DFT results

Within PBEsol, Na6CS (#187) is found to have a cell volume per atom of 21.1 Å³/atom.
Within PBE, MgCdSn3Se5 (#8) is found to have a cell volume per atom of 25.9 Å³/atom.
Ni2Pd2SiGe3 (#6) (ε_[100] = +3%, uniaxial) was studied in PBEsol, where its cell volume per atom equals 14.3 Å³/atom.
ZnCd2S2Se (#44) (ε_[100] = +2%, uniaxial) was studied in PBEsol, where its cell volume per atom equals 24.0 Å³/atom.
Within Stillinger-Weber (force field), zinc-blende CdS (F-43m) (+1.5% biaxial strain in the (110) plane) is found to have a cell volume per atom of 25.4 Å³/atom. Experiment gives unstrained CdS (F-43m) a volume of 24.81 Å³/atom (diffraction).
ZrPCl (#156) ((0001)-plane biaxial strain: +1.2%) was studied in PBE+D3(BJ), where its cell volume per atom equals 23.2 Å³/atom.
NbTiHfN3 (#107) (ε_[110] = +1%, uniaxial) was studied in rev-vdW-DF2, where its cell volume per atom equals 10.8 Å³/atom.
Within MACE-MPA-0 (machine-learned potential), InCsOS (#25) (at 3 gigapascals) is found to have a cell volume per atom of 26.2 Å³/atom.